DFT results

Na2TaNbO6 in P4/m, no. 83 by mBJ (remark: doubtful) → hole effective mass mh* harmonically averaged over directions 1.944 m_0
GaAlP2 in R3m, no. 160 by DFT (PBE) → heat of formation -0.53 eV atom⁻¹
Hf2ZrS6, sheet, in-plane εxx = εyy = -1% by DFT (PBE) → calculated direct gap Eg,dir 1.114 eV
HfZrN2O in Cm, no. 8, +4.5% (010) biaxial strain, out-of-plane dimension fixed by DFT-LDA → calculated energy gap 1.70 eV
Ru2CoNi in P-6m2, no. 187 by PET-OMat-S (machine-learned potential) → lowest q = 0 optical phonon frequency ν_opt (minus sign if imaginary) 114.5 cm^-1
Si3C in P3m1, no. 156, at 4.5 GPa by GFN1-xTB (tight binding) → near-Fermi-level density of states (DOS, window half-width ≈ 0.4 eV) 0.133 states/eV per atom
MgIn in Pm-3m by DFT (PBEsol) → near-Fermi-level density of states (DOS, window half-width ≈ 0.2 eV) 0.407 states/eV per atom, mean magnitude of the group velocity on the Fermi surface 14.51 10⁵ m/s
monoclinic NiWO4, spin-paired calculation by PBEsol+U → calculated energy gap 0.00 eV; vs observed: NiWO4 (wolframite, P2/c): band gap 2.97 eV
Sn2STe, sheet, in-plane εxx = εyy = +4% by PET-OMat-S (machine-learned potential) → lowest q = 0 optical phonon frequency ν_opt (minus sign if imaginary) -115.7 cm^-1
MgCaO2 in R-3m, +2% biaxial strain in the (11-20) plane by CHGNet 0.3.0 (machine-learned potential) → V/N 12.1 Å^3/atom
LaAgO2 in R-3m, no. 166, -1% [0001] uniaxial strain by PET-OMAD-S (machine-learned potential) → V/N 18.8 Å^3/atom
CrF3 in R-3c, no. 167, ↑↓↑↓ spin stacking of (10-10) planes by rSCAN → net spin moment 0.00 Bohr magnetons per atom
WPtSe4 in P2/m, no. 10, at 0.5 GPa by rVV10 → d_max from Se to its first coordination shell 2.619 Å, ΔV/V0 -1.172 %
K3MnB2O6 in Pnnm, no. 58 by r2SCAN meta-GGA → net spin moment 0.33 Bohr magnetons per atom
Na3LiCl4 in P-43m by DFT (PBEsol) → heat of formation -1.77 eV atom⁻¹
Pd3Sn in P-6m2, no. 187, -1.2% biaxial strain parallel to (0001) by SevenNet-0 (machine-learned potential) → V/N 17.4 Å^3/atom; vs observed: unstrained Pd3Sn (Pm-3m): volume 15.61 Å³/atom (diffraction)
SnO2 in P3_221, no. 154 by HSE06@PBE → calculated energy gap 3.43 eV; vs observed: SnO2 (P42/mnm): band gap 3.6 eV (bulk)
SrCaO2 in R-3m, no. 166, +2.4% uniaxial deformation along [0001], cell otherwise fixed by rigid-ion Morse (force field) → E(ε) − E(0) 3.889 meV atom⁻¹, applied uniaxial stress (σ > 0 for tension) 3.411 GPa
CaScBiTe2Se2 in P2/m by DFT (PBEsol) → V/N 29.2 Å^3/atom
TaWS3Se in P3m1, no. 156 by DFT-LDA → near-Fermi-level density of states (DOS, window half-width ≈ 0.2 eV) 0.411 states/eV per atom
In2Sn5 in C2/m, no. 12, -1% [100] uniaxial strain by DFT (PBE) → a 4.778 Å, b lattice parameter 4.395 Å, c lattice constant 18.78 Å, density 6.948 g cm⁻³, ⟨dNN⟩ 3.233 Å, distance from indium to the closest atom in its first coordination shell 3.246 Å
Nb5Si3 in I4/mcm, +1% biaxial strain in the (001) plane by CHGNet 0.3.0 (machine-learned potential) → E(ε) − E(0) 1.247 meV atom⁻¹, average in-plane stress (σxx + σyy)/2 (tensile > 0) 1.252 GPa
CaCdZn2O4 in Amm2 by PET-OMat-S (machine-learned potential) → lowest q = 0 optical phonon frequency ν_opt (minus sign if imaginary) 50.44 cm^-1
Li2TaNbO6 in I4mm, no. 107, +1.5% (001) biaxial strain, out-of-plane dimension fixed by MS2 → calculated energy gap 2.01 eV